DFT results

[PBE+U] LiLa3MnO7 (P21/m, no. 11): lattice parameter a = 5.557 Å, cell length b = 5.434 Å, c-axis length = 10.51 Å, conventional unit cell angle β = 105.3 °
[GGA-PBE] NiO, freestanding sheet: electronic density of states near the Fermi level (within about 0.2 eV) = 0.674 states/eV per atom, spin polarization ratio near the Fermi energy = -38.71 %, largest on-site spin moment = 0.857 μB
[LDA (VWN)] B2 CoAl: electronic density of states near the Fermi level (within about 0.2 eV) = 0.433 states/eV per atom, mean Fermi velocity ⟨vF⟩ = 3.237 10⁵ m/s
[GGA-PBEsol] Hf3SnO8 (P-4m2, no. 115), at 12 GPa: calculated E_gap = 2.6 eV
[GGA-PBE] cubic ZnZrF6, constrained to the NiZrF6 lattice: mean nearest-neighbour distance = 2.014 Å, Zn-site bond length averaged over the 6 nearest neighbours = 2.026 Å
[PBE+U] LiV6O15F (Amm2, no. 38): atomic volume = 12 Å³/atom
[r²SCAN] GeSi3 (P-4m2), +2% biaxial strain in the (100) plane: E_strained − E_unstrained = 10.66 meV/atom, half-trace of the in-plane stress tensor (compression negative) = 4.017 GPa
[MACE-MPA-0+D3(BJ) (machine-learned potential)] B20 RuGe (P213, no. 198), under biaxial strain of -0.75% in the (001) plane: E_strained − E_unstrained = 1.434 meV/atom, half-trace of the in-plane stress tensor (compression negative) = -2.186 GPa
[SCAN] In2AuSb (F-43m), on the lattice of Li2AuSb: electronic density of states near the Fermi level (within about 0.2 eV) = 0.423 states/eV per atom, mean Fermi velocity ⟨vF⟩ = 9.560 10⁵ m/s
[SevenNet-0 (machine-learned potential)] Ge11Si (P3m1, no. 156): E_f = 0.0 eV atom⁻¹
[DFT-LDA] Ba2N (R-3m, no. 166): electronic density of states near the Fermi level (within about 0.2 eV) = 0.688 states/eV per atom, mean Fermi velocity ⟨vF⟩ = 2.905 10⁵ m/s
[GGA-PBE] YBaCuCrO5 (P4mm, no. 99) (remark: doubtful: it includes the strain energy of another functional's geometry): E_f = -2.2 eV atom⁻¹
[MACE-MPA-0 (machine-learned potential)] Zr2Fe2AsI (R3m, no. 160): arithmetic mean of the Voigt and Reuss shear moduli = 59.65 GPa, E_Hill = 156.6 GPa, elastic constant C11 = 218.7 GPa, elastic constant C12 = 107.6 GPa, elastic constant C13 = 94.95 GPa, elastic constant C33 = 218.8 GPa
[HSE06@PBE] orthorhombic ZnSiN2 (Pna21), +0.8% biaxial strain in the (010) plane: calculated E_gap = 4.8 eV
[GGA-PBEsol] Ba3SnTi2O9 (Cmm2, no. 35): ρ = 6.417 g/cm^3, mean nearest-neighbour distance = 2.111 Å, lattice parameter a = 5.680 Å, cell length b = 17.05 Å, c-axis length = 4.118 Å, Sn-site bond length averaged over the 6 nearest neighbours = 2.070 Å
[PBE0@PBE] GeSi2N4 (Imma, no. 74), -1.2% uniaxial strain parallel to [100]: calculated Eg^dir = 3.943 eV
[GGA-PBE] Sn3SiO8 (R-3, no. 148): bulk modulus = 212 GPa
[GGA-PBEsol] Si3GeO8 (C2), +2.25% shear strain between [010] and [001]: harmonic average of the effective mass of holes over crystal directions = 2.422 m_0, E_strained − E_unstrained = 1.270 meV/atom, τ = 1.225 GPa
[SCAN] Ba2BiTaO6 (P4/mmm) (remark: doubtful: it includes the strain energy of another functional's geometry): E_f = -2.6 eV atom⁻¹
[GGA-PBE] AlTaO4 (Cmc21, no. 36), -1.5% uniaxial strain parallel to [001] (remark: doubtful): harmonic average of the effective mass of holes over crystal directions = 1.294 m_0
[PET-OMat-S (machine-learned potential)] TaZrCN (P4/mmm, no. 123): E_f = -1.2 eV atom⁻¹
[GGA-PBEsol] Zr3Sc (Pm-3m), +2.25% shear strain between [110] and [001] (remark: doubtful: it includes the strain energy of another functional's geometry): E_strained − E_unstrained = 1.559 meV/atom
[GGA-PBEsol] Zn4S2SeTe (Pmm2, no. 25), under biaxial strain of -2% in the (010) plane (remark: without LO-TO splitting): highest optical phonon frequency at Γ = 309 cm⁻¹
[SCAN] kesterite Cu2ZnSnSe4, under biaxial strain of +2.4% in the (001) plane: calculated E_gap = 0.0 eV; vs experiment: unstrained Cu2ZnSnSe4 (tetragonal (kesterite or stannite), I-4): band gap 0.93 eV (300 K, spectroscopic ellipsometry)